Computed values

compound	space group	experiment	method	result
russellite bismuth tungstate	-	a = 5.434, b = 16.432, c = 5.456 Å (296 K, diffraction, on the paper's own axes)	optB86b-vdW	a-axis lattice constant 5.462 Å; b lattice parameter 16.521 Å; c-axis lattice parameter 5.453 Å
orthorhombic bismuth niobate	-	a = 5.683, b = 11.717, c = 4.985 Å (diffraction, on the paper's own axes)	LDA	a-axis lattice constant 5.621 Å; b lattice parameter 11.558 Å; c-axis lattice parameter 4.939 Å
monoclinic zirconium dioxide	-	a = 5.147, b = 5.205, c = 5.319 Å (powder XRD, on the paper's own axes)	HSE06	a-axis lattice constant 5.151 Å; b lattice parameter 5.197 Å; c-axis lattice parameter 5.324 Å; lattice parameter β 99.58 °
thallium arsenic selenide	R3m, rhombohedral	a = 9.8, c = 7.08 Å	revPBE+D3	a-axis lattice constant 9.807 Å; c-axis lattice parameter 7.112 Å
anatase titanium dioxide	-	a = 3.785, c = 9.513 Å (anatase, powder, diffraction database)	HSE06+D3	a-axis lattice constant 3.746 Å; c-axis lattice parameter 9.470 Å
K3SmGa3B12S12I	P6322	a = 12.921, c = 9.318 Å (293 K, diffraction)	r2SCAN	a-axis lattice constant 12.941 Å; c-axis lattice parameter 9.318 Å
CePt	Cmcm, orthorhombic	a = 3.884, b = 10.845, c = 4.516 Å (diffraction, on the paper's own axes)	PBE	a-axis lattice constant 3.861 Å; b lattice parameter 11.135 Å; c-axis lattice parameter 4.408 Å
L12 Pd3Pb	-	a = 4.035 Å (L1_2)	r2SCAN+D4	a-axis lattice constant 4.059 Å
Sc5Ge3	P63/mcm	a = 7.94, c = 5.88 Å (hexagonal)	SCAN	a-axis lattice constant 7.914 Å; c-axis lattice parameter 5.870 Å
molybdenum sesquisulfide	P21/m, monoclinic	-	HSE06	a-axis lattice constant 6.066 Å; b lattice parameter 3.182 Å; c-axis lattice parameter 8.651 Å; lattice parameter β 102.62 °
BaAg2SnS4	I222, orthorhombic	a = 6.854, b = 7.127, c = 8.117 Å (diffraction, on the paper's own axes)	HSE06+D3	a-axis lattice constant 6.843 Å; b lattice parameter 7.019 Å; c-axis lattice parameter 7.930 Å
Na5Al3F14	P4/mnc	a = 7.02, c = 10.38 Å (K7_5)	HSE06	a-axis lattice constant 7.042 Å; c-axis lattice parameter 10.448 Å
CsCl-type ScCu	-	a = 3.256 Å (CsCl type, 298 K)	r2SCAN0	a-axis lattice constant 3.251 Å
sulvanite-type copper niobium selenide	-	a = 5.654 Å (powder)	revTPSS	a-axis lattice constant 5.612 Å
C15 HfMo2	-	a = 7.555 Å (η, MgCu2 type)	r2SCAN+rVV10	a-axis lattice constant 7.531 Å
tetragonal lead(II,IV) oxide	-	a = 8.815, c = 6.565 Å (minium, 298 K, X-ray diffraction)	PBE	a-axis lattice constant 9.049 Å; c-axis lattice parameter 6.784 Å
cubic GaV4Se8	-	a = 10.141 Å (cubic lacunar spinel, powder, 300 K, x-ray diffraction)	rev-vdW-DF2	a-axis lattice constant 10.158 Å
W10O29	P2/m	a = 12.08, b = 3.782, c = 23.62 Å (polycrystal, powder X-ray diffraction, on the paper's own axes)	r2SCANh	a-axis lattice constant 12.022 Å; b lattice parameter 3.765 Å; c-axis lattice parameter 23.638 Å; lattice parameter β 94.26 °
zinc-blende GaSb	F-43m	a = 6.095 Å (sphalerite, 298 K)	BEEF-vdW	a-axis lattice constant 6.272 Å
bütschliite K2Ca(CO3)2	-	a = 5.387, c = 18.16 Å (diffraction)	r2SCAN+D3	a-axis lattice constant 5.368 Å; c-axis lattice parameter 17.787 Å
Cs2Ag2TiS4	P42/mcm	a = 6.024, c = 13.566 Å (153 K, X-ray diffraction)	vdW-DF2	a-axis lattice constant 6.287 Å; c-axis lattice parameter 13.995 Å
K3Ta2AsS11	Cc	-	r2SCAN-L	a-axis lattice constant 14.433 Å; b lattice parameter 12.609 Å; c-axis lattice parameter 9.577 Å; lattice parameter β 99.98 °
Mn3Sn	P63/mmc, hexagonal	a = 5.674, c = 4.537 Å (Ni3Sn (D0_19) type, Sn-saturated at 475-635 C, X-ray diffraction)	vdW-DF3-opt2	a-axis lattice constant 5.439 Å; c-axis lattice parameter 4.323 Å
BaLa2In2S7	Pbam, orthorhombic	-	optB88-vdW	a-axis lattice constant 11.651 Å; b lattice parameter 12.477 Å; c-axis lattice parameter 4.085 Å